First-principles data

With rev-vdW-DF2, we obtain for V₂Mo₂S₄TeSe₃ in Pm, No. 6 a volume of 19.4 Å³/atom.

With r2SCAN+rVV10, we obtain for MgNi₂In₄ in R-3m, No. 166 a volume of 20.4 Å³/atom.

Calculations on delta-phase Y₄Zr₃O₁₂ with r2SCAN yield a volume of 12.9 Å³/atom.

Calculations on Sc₄ZrTaCo₆ in I4/mmm, No. 139 with MACE-MPA-0 (machine-learned potential) yield a volume of 15.3 Å³/atom.

With PET-OMAD-S (machine-learned potential), we obtain for Y₂SiGe₂ in C2/m, No. 12 a volume of 20.4 Å³/atom.

Calculations on BaPb₅HfO₈ in Immm, No. 71 with PBEsol yield a volume of 18.1 Å³/atom.

With r2SCAN, we obtain for MgTi₂C in P6₃/mmc, No. 194 a volume of 15.5 Å³/atom.

With r2SCAN-L, we obtain for TaWGe in P-62m a volume of 16.1 Å³/atom.

With PET-OMAD-S (machine-learned potential), we obtain for RbBeCl₃ in Cmc2₁, No. 36 a volume of 27.1 Å³/atom.

Calculations on BiSbO₄ in I4₁/a, No. 88 with PBEsol+U yield a volume of 13.6 Å³/atom. As measured, BiSbO4 (C2/c) has a volume of 12.86 Å³/atom (293 K, diffraction).

With SevenNet-0 (machine-learned potential), we obtain for RbVBr₃ in P6₃/mmc, No. 194 a volume of 32.2 Å³/atom. In the lab, RbVBr3 (P63/mmc) shows a volume of 29.85 Å³/atom (diffraction).

Calculations on MgBeC in F-43m, No. 216 with AFQMC yield a volume of 9.9 Å³/atom.

With PBEsol, we obtain for Li₃CeBiAs in C2/m, No. 12 a volume of 20.3 Å³/atom.

With r2SCAN, we obtain for NaAlSe2 in C2/c a volume of 25.0 Å³/atom.

Calculations on Pt₄NiPd₅Cu₂ in I4/mmm, No. 139 with EAM (force field) yield a volume of 14.0 Å³/atom.

Calculations on Pt₃Ag₇ in Pmm2, No. 25 with r2SCAN yield a volume of 16.5 Å³/atom.

With MACE-MPA-0 (machine-learned potential), we obtain for RhCo₃Pt in R3m, No. 160 a volume of 12.9 Å³/atom.

Calculations on BaAgZn₂ in R-3m, No. 166 with r2SCAN+SOC yield a volume of 25.6 Å³/atom.

Calculations on Ba₄TeI₄ in C2/m, No. 12 with MACE-MPA-0 (machine-learned potential) yield a volume of 48.8 Å³/atom.

Calculations on Ti₂Ag in P2/m, No. 10 with PBEsol yield a volume of 16.4 Å³/atom.

With PET-OMAD-S (machine-learned potential), we obtain for Mg₄Hf₂Zr₂Cu₃AgIn₄ in Cmm2, No. 35 a volume of 18.8 Å³/atom.

With r2SCAN, we obtain for Pb₄SnS₄Se in Imm2, No. 44 a volume of 26.8 Å³/atom.

With r2SCAN, we obtain for CaMgLa4Se5S in Pm a volume of 26.4 Å³/atom.

Calculations on MoW₂Pt₁₂ in I4/m, No. 87 with r2SCAN yield a volume of 15.3 Å³/atom.

With PET-OMat-S (machine-learned potential), we obtain for GdPdCd in P-62m, No. 189 a volume of 22.7 Å³/atom. Experimentally, it has a volume of 21.67 Å³/atom (diffraction).

Calculations on Pt₃Pd in P6₃/mmc, No. 194 with MACE-MPA-0 (machine-learned potential) yield a volume of 15.7 Å³/atom.

Calculations on Nb₅C₂ in C2/c, No. 15 with PBEsol yield a volume of 14.4 Å³/atom.

Calculations on cubic antiperovskite Ba₃SnO with AM05 yield a volume of 32.0 Å³/atom. As measured, it has a volume of 32.34 Å³/atom (diffraction).

With PBEsol, we obtain for La₃Pt₂In₃ in P-62m, No. 189 a volume of 25.5 Å³/atom.

With HSE06, we obtain for GeS₂ in Fdd2, No. 43 a volume of 28.9 Å³/atom. Experimentally, it has a volume of 24.82 Å³/atom (diffraction).

With LDA, we obtain for CaSb in P6₃/mmc, No. 194 a volume of 30.2 Å³/atom.

With PBEsol, we obtain for NbO₂ in P-1, No. 2 a volume of 12.5 Å³/atom. Measurements on NbO2 (I41/a) find a volume of 11.72 Å³/atom (diffraction).